Calculated properties

According to PET-OMat-S (machine-learned potential), TaNb4VC3 (space group P3m1) has a minimum optical phonon frequency ω_min at the Γ point (imaginary modes negative) of 49.83 cm^-1.
At the LDA level, Al2Y (space group P6/mmm, hexagonal) (remark: doubtful) shows a near-Fermi-level density of states (DOS, window half-width ≈ 0.2 eV) of 0.373 states/eV per atom.
According to MACE-MPA-0 (machine-learned potential), Br6CaLi2Pb (space group R3, rhombohedral) has a volume per atom of 29.7 Å^3/atom.
According to MS-B86bl, Pd3Cu2Ag (space group P-3m1) has a volume per atom of 14.2 Å^3/atom.
According to MACE-MPA-0 (machine-learned potential), NaPZn (space group P63/mmc, hexagonal) has an enthalpy of formation of -0.43 eV atom⁻¹.
According to HSE06, MgCu3B (space group Amm2) has an enthalpy of formation of 0.24 eV atom⁻¹.
According to HSE06, Hg2Mg4S3Se3 (space group P3m1, trigonal) has a calculated VBM–CBM gap of 1.79 eV.
According to PBEsol, AgBaSe3Y (space group Cmcm, orthorhombic) has an enthalpy of formation of -1.58 eV atom⁻¹.
At the PET-MAD-S 1.6 (machine-learned potential) level, Fr2Ga2OSb2 (space group C2/m, monoclinic) (remark: without LO-TO splitting) shows a highest Γ-point phonon frequency of 625 cm^-1.
According to rVV10, Ag2S4W (space group I-42m, tetragonal) (remark: without LO-TO splitting) has a highest Γ-point phonon frequency of 426 cm^-1.
At the r2SCAN0 level, Cd2HgSeTe2 (space group Imm2, orthorhombic) shows a calculated lowest direct bandgap of 1.582 eV.
At the PBEsol level, HgPdS2 (space group P3m1, trigonal) (on the lattice of PtHgS2) shows a ⟨dNN⟩ of 2.596 Å and a Pd-site bond length averaged over the 6 nearest neighbours of 2.379 Å.
According to r²SCAN, AlLiTe2 (space group I-42d, tetragonal) has a mass density of 3.978 g/cc, a ⟨dNN⟩ of 2.665 Å, a lattice parameter a of 6.389 Å, a lattice constant c of 11.83 Å and a Te-site bond length averaged over the 4 nearest neighbours of 2.701 Å. Measurements on AlLiTe2 (I-42d) find a = 6.351, c = 11.691 Å.
At the DD-r2SCANH level, Cl2HgSb2Se2 (space group C2/m, monoclinic) shows a calculated VBM–CBM gap of 1.57 eV.
According to PBEsol, Al2BaMg6 (space group P4/mmm, tetragonal) has an enthalpy of formation of -0.07 eV atom⁻¹.
According to LDA, Ge7Pb (space group I-42m, tetragonal) has a K0 of 64 GPa.
According to WC, Ag2Au2In3Sn5 (space group Fmm2, orthorhombic) has a volume per atom of 24.7 Å^3/atom.
According to BLYP, AlPd2V (space group Fm-3m, cubic) (remark: not the ground state) has a calculated VBM–CBM gap of 0.00 eV.
At the r²SCAN level, cubic SZn (-1% biaxial strain in the (110) plane) shows a strain energy of 1.911 meV atom⁻¹ and an average in-plane stress (σxx + σyy)/2 (tensile > 0) of -1.479 GPa.
According to HSEsol, LaFe2 (space group Fd-3m) has a net spin moment of 1.57 Bohr magnetons per atom.
At the LDA level, F3Na3O3W (space group R3, rhombohedral) (+1.2% uniaxial strain along [0001]) shows a calculated VBM–CBM gap of 4.53 eV.
At the SevenNet-0 (machine-learned potential) level, Ge3PbSi3Sn (space group Pm, monoclinic) (+0.8% biaxial strain in the (001) plane) shows a minimum optical phonon frequency ω_min at the Γ point (imaginary modes negative) of 41.22 cm^-1.
According to HSE06, AlSc2Zn (space group P4/mmm, tetragonal) (+1% biaxial strain in the (110) plane) has a near-Fermi-level density of states (DOS, window half-width ≈ 0.2 eV) of 0.420 states/eV per atom, a ⟨vF⟩ of 4.625 10⁵ m/s, a strain energy of 2.278 meV atom⁻¹ and an average in-plane stress (σxx + σyy)/2 (tensile > 0) of 1.846 GPa.
According to r2SCAN+rVV10, GeSe2 (space group Pa-3, cubic) has a volume per atom of 24.8 Å^3/atom.
At the LDA level, CoMoPtTa (space group Pmmm, orthorhombic) shows a volume per atom of 14.0 Å^3/atom.
According to HSE06, NbSi2W (space group P4mm, tetragonal) has a near-Fermi-level density of states (DOS, window half-width ≈ 0.2 eV) of 0.310 states/eV per atom and a ⟨vF⟩ of 5.198 10⁵ m/s.
At the GAM level, SrScSb (space group P4/nmm) shows a volume per atom of 31.4 Å^3/atom.
At the MACE-MPA-0+D3(BJ) (machine-learned potential) level, AgTlS2 (space group P-4m2) shows a minimum optical phonon frequency ω_min at the Γ point (imaginary modes negative) of 34.74 cm^-1.
According to r²SCAN, ScMnNiPt (space group F-43m) has a volume per atom of 15.3 Å^3/atom.
At the r²SCAN level, Bi2LaY (space group R-3m, rhombohedral) (-1% biaxial strain in the (10-10) plane) shows a volume per atom of 33.8 Å^3/atom.
At the r²SCAN level, LaP2Sc (space group P4/mmm, tetragonal) shows an enthalpy of formation of -1.57 eV atom⁻¹.
According to SOGGA, CdLa3Zn (space group Cmcm, orthorhombic) has a near-Fermi-level density of states (DOS, window half-width ≈ 0.4 eV) of 0.994 states/eV per atom and a mixing energy relative to La3Zn2 and La3Cd2 in the I4/mmm structure of 17.18 meV atom⁻¹.